Computed values

Task: estimate the vdW-DF-cx result for tetragonal strontium zirconate (remark: doubtful: it includes the strain energy of another functional's geometry).
Answer: E_form -3.5 eV atom⁻¹
Experiment gives SrZrO3 (Pnma) a formation enthalpy of -1767.3 kJ/mol (298 K).

Q: What does PBE+D3(BJ) give for a sheet of Ga4N3Cl3 [Cm] (2 layers) (remark: doubtful)?
A: The electron affinity (EA) is 5.2 eV.

Q: What does PBEsol give for the (100) surface of MgZn3O4 [Imm2] (8.6 Å film)?
A: The ionization potential (IP) is 5.4 eV.

Task: estimate the MACE-MPA-0 (machine-learned potential) result for a (010) slab of gold(III) oxide [Fdd2] (12.8 Å slab).
Answer: surface energy γ 1.0 J/m2

Q: What does PBEsol give for the neutral N vacancy in wurtzite gallium nitride (calculated in a cell of 36 atoms)?
A: The average outward displacement of the defect's nearest neighbors is -0.055 Å and the maximum change in position of a host atom is 0.058 Å.

Task: estimate the r2SCAN+D3(BJ) result for Te incorporated on the I sublattice (site 1 of 2) in beta-bismuth monoiodide (with 8.33% tellurium).
Answer: calculated width of the largest electronic gap close to EF 0.714 eV and calculated ε(lowest unoccupied) − ε(highest occupied) 0.000 eV
Experimentally, BiI (C2/m) has a band gap of 0.12 eV (at 316 K, by angle-resolved photoemission, on a single crystal).

Task: estimate the MACE-MPA-0 (machine-learned potential) result for BaPb3Ti4O12 [I4mm].
Answer: E_form -2.7 eV atom⁻¹

Task: estimate the HSE06 result for WMoSTeSe2 [Pm].
Answer: calculated bandgap energy 1.2 eV

Q: What does PBE give for Zr incorporated on the Ti sublattice in titanium monosilicide [Cmmm] (substitution level 1/16)?
A: The DOS within ~0.4 eV of EF is 0.621 states/eV per atom.

Task: estimate the PBEsol result for the neutral P vacancy in Al2NP [P3m1] (calculated in a cell of 36 atoms).
Answer: average outward displacement of the defect's nearest neighbors -0.204 Å and maximum change in position of a host atom 0.324 Å

Q: What does PBE give for a neutral Se vacancy in FeGa2Se4 [P-42m] (28-atom cell)?
A: The average outward displacement of the defect's nearest neighbors is -0.492 Å and the maximum change in position of a host atom is 0.565 Å.

Task: estimate the PBE result for a (10-11) slab of RuIr [R-3m] (4.7 Å slab).
Answer: WF 5.1 eV

Task: estimate the HSE06+D4 result for Hg incorporated on the Ga sublattice in ordered In0.5Ga0.25Al0.25N [I-4] (substitution level 1/4).
Answer: calculated ε(lowest unoccupied) − ε(highest occupied) 0.000 eV and highest spin moment of any atom 0.196 μB

Task: estimate the r2SCAN result for a (010) slab of MnP-type nickel germanide (3.5 Å slab).
Answer: surface energy γ 1.3 J/m2

Task: estimate the PET-OMat-S (machine-learned potential) result for the neutral Al vacancy (site 2 of 2) in InGaAlN3 [P3m1] (36-atom simulation cell, with respect to the elemental phases).
Answer: formation energy E_f 7.9 eV

Task: estimate the rVV10 result for neutral antisite Te on the Se sublattice in ordered GeS0.25Se0.25Te0.5 [Pm] (calculated in a cell of 32 atoms).
Answer: average outward displacement of the defect's nearest neighbors 0.147 Å and maximum change in position of a host atom 0.168 Å

Q: What does HSE06 give for YScN2 [P4/mmm] (remark: doubtful: it includes the strain energy of another functional's geometry)?
A: The enthalpy of mixing ΔH_mix from the Fm-3m end members ScN and YN is 98.43 meV per atom.

Task: estimate the PBE result for the neutral O vacancy in cubic perovskite barium stannate (40-atom simulation cell, with respect to the elemental phases).
Answer: formation energy E_f 3.5 eV

Task: estimate the PBE+D3(BJ) result for a (100) slab of ordered Si1.5Ge0.5C [I-4m2] (9.8 Å slab).
Answer: calculated bandgap energy 0.0 eV

Q: What does PBE give for FeCoB2 [Pmc2_1]?
A: The net spin moment is 0.3 Bohr magnetons per atom.

Task: estimate the PBEsol result for the (010) surface of BiSb3SeTe5 [Cm] (4.3 Å film).
Answer: average nearest-neighbour interatomic distance 2.734 Å, slab thickness between the outermost nuclei 4.157 Å and minimum nearest-neighbour distance 2.574 Å

Q: What does PBEsol give for germanium nitride [I-43d]?
A: The Hill-averaged shear modulus GH is 99.95 GPa, the VRH Young's modulus is 254.8 GPa, the single-crystal elastic constant C11 is 261.2 GPa, the single-crystal elastic constant C12 is 152.0 GPa, the single-crystal elastic constant C44 is 149.8 GPa and the νH is 0.275.
Experiment gives Ge3N4 (Fd-3m) a shear modulus of 188 GPa (laser ultrasonics).

Task: estimate the PBE result for the (010) surface of Ga2AlAs2Sb [Cm] (4.2 Å film).
Answer: ionization potential (IP) 5.2 eV

Q: What does PBEsol give for a (100) slab of TiAu3 [I4/mmm] (4.3 Å slab)?
A: The net spin moment is 0.2 Bohr magnetons per atom.

Q: What does PBEsol give for a (110) slab of ordered Ta0.5Nb0.5C [P4/mmm] (8.9 Å slab)?
A: The average nearest-neighbour interatomic distance is 2.128 Å, the slab thickness between the outermost nuclei is 6.760 Å and the minimum nearest-neighbour distance is 2.041 Å.

Task: estimate the PBE result for a (11-20) slab of TiCu [P-6m2] (5.4 Å slab).
Answer: average nearest-neighbour interatomic distance 2.494 Å, slab thickness between the outermost nuclei 4.177 Å and minimum nearest-neighbour distance 2.412 Å

Task: estimate the PBEsol result for the (10-10) surface of IrCo3Ni2 [P-3m1] (6.6 Å film).
Answer: average nearest-neighbour interatomic distance 2.401 Å, slab thickness between the outermost nuclei 5.484 Å and minimum nearest-neighbour distance 2.363 Å

Q: What does PBE give for a (100) slab of ordered Hf0.5Ti0.5O2 [I-4m2] (7.7 Å slab)?
A: The calculated bandgap energy is 3.1 eV.
As measured, Hf0.5Ti0.5O2 (orthorhombic, Pbcn) has an optical gap of 3.42 eV (film, annealed, indirect allowed transition, XPS Hf:Ti 0.38:0.62, optical absorption).

Q: What does HSE06 give for a (11-20) slab of ordered HgSe0.5Te0.5 [P3m1] (11.2 Å slab)?
A: The electron affinity (EA) is 4.4 eV.

Task: estimate the HSE06@PBE result for a (111) slab of vacancy-ordered double perovskite cesium tellurium chloride [Fm-3m] (12.1 Å slab).
Answer: ionization potential (IP) 6.6 eV

Task: estimate the vdW-DF-cx result for a 2D slab of WMo2S6 [Cm] (2 monolayers) (remark: doubtful).
Answer: ionization potential (IP) 5.5 eV

Task: estimate the r2SCAN result for the neutral Ge self-interstitial in ordered Sn0.25Ge0.75Te [Cm] (24-atom simulation cell, with respect to the elemental phases) (remark: doubtful: it includes the strain energy of another functional's geometry).
Answer: formation energy E_f 2.7 eV